Task: estimate the SCAN result for WRu2Zn (No. 225) (at 10 GPa).
Answer: V/N 13.5 Å³/atom

Task: estimate the HISS result for Lu2MnCo2 (No. 71) (remark: doubtful).
Answer: V/N 20.7 Å³/atom

Q: What does DFT-r2SCAN give for SnPb2SSeTe (Amm2) (remark: doubtful: the cell and its end members may not have kept one structure)?
A: The formation energy referenced to the I4mm phases of Pb3SSeTe and Sn3SSeTe is -2.263 meV/atom.

Task: estimate the HSE06+BSE result for LuS2 (No. 12).
Answer: refractive index n at 589 nm with electron-hole interaction 2.856

Task: estimate the DFT-r2SCAN result for CaMg2Bi2 (No. 164) (-1.5% biaxial strain in the (0001) plane).
Answer: a-axis lattice constant 4.676 angstrom, lattice parameter c 7.770 angstrom, ρ 5.718 g cm⁻³, mean distance to the closest neighbouring atom 2.967 angstrom, distance from bismuth to the closest atom in its first coordination shell 2.884 angstrom and longest Bi–X distance (X = first-shell neighbor) 3.295 angstrom
In experiments on unstrained CaMg2Bi2 (Al2CaSi2 type, P-3m1), a = 4.73, c = 7.68 Å (X-ray diffraction) and the density is 5.8 g/cm³ (direct density measurement).

Q: What does PET-OMat-S+D3(BJ) (machine-learned potential) give for rock-salt ZnO (Fm-3m) (+0.75% uniaxial strain along [001])?
A: The direction-averaged lattice contribution to the thermal conductivity at 300 K is 7.709 W m-1 K-1, the lattice thermal conductivity perpendicular to the c axis at 300 K is 8.044 W m-1 K-1, the lattice thermal conductivity parallel to c (300 K) is 7.040 W m-1 K-1 and the average lattice thermal conductivity of the isotopically pure crystal at 300 K is 7.792 W m-1 K-1.
When unstrained ZnO (P63mc) is measured, the thermal conductivity is 54 W/(m K) (300 K, handbook value) and the thermal conductivity is 54 W/(m K) (single crystal, along c, 300 K). When unstrained ZnO (wurtzite, P63mc) is measured, the thermal conductivity is 60 W/(m K) (in the basal plane).

Task: estimate the DFT-r2SCAN result for Mn2CoRu3Sn2 (No. 69).
Answer: ρ 9.975 g cm⁻³, mean distance to the closest neighbouring atom 2.675 angstrom, a-axis lattice constant 6.287 angstrom, unit cell dimension b 8.657 angstrom, lattice parameter c 8.679 angstrom and avg. distance from Co to its 14 NNs 2.854 angstrom

Q: What does PET-OMat-S (machine-learned potential) give for MoNi3 (No. 223) (remark: without LO-TO splitting)?
A: The top zone-centre optical mode is 391 cm⁻¹.

Q: What does LDA (VWN)+SOC give for LaCuAl5 (P4/mmm)?
A: The computed band-gap energy is 0.00 eV.

Task: estimate the AK13 result for GeSi2 (No. 164) (+1% biaxial strain in the (0001) plane, other dimensions held).
Answer: computed lowest direct bandgap 1.770 eV

Q: What does BEEF-vdW give for LaPdGa (P-6m2)?
A: The V/N is 23.5 Å³/atom.

Task: estimate the DFT-PBEsol result for ZrMoN (P4/nmm) (+1% uniaxial strain along [110]).
Answer: electrical resistivity at 300 K 17.9 uOhm cm

Q: What does DFT-r2SCAN give for Ba2CuNiO4 (No. 12) (-1% biaxial strain in the (001) plane)?
A: The total magnetic moment per atom is 0.12 μB per atom.

Q: What does DFT-HSE06 give for Ba2ScO3F (No. 129)?
A: The a-axis lattice constant is 4.133 angstrom, the lattice parameter c is 13.70 angstrom, the ρ is 5.487 g cm⁻³, the mean distance to the closest neighbouring atom is 2.288 angstrom, the distance from oxygen to the closest atom in its first coordination shell is 1.990 angstrom and the longest O–X distance (X = first-shell neighbor) is 2.088 angstrom.

Task: estimate the DFT-r2SCAN result for cubic cadmium telluride (at 1 GPa) (remark: without LO-TO splitting).
Answer: top zone-centre optical mode 143 cm⁻¹
Experimentally, CdTe (F-43m) at ambient pressure has a highest zone-centre phonon of 141 cm⁻¹ (Raman scattering).

Task: estimate the DFT-r2SCAN result for Hf3Zn2Sn (No. 123).
Answer: ρ 11.42 g cm⁻³, mean distance to the closest neighbouring atom 2.892 angstrom, a-axis lattice constant 3.077 angstrom, lattice parameter c 12.06 angstrom and avg. NN distance at the Sn site (12 neighbors) 3.140 angstrom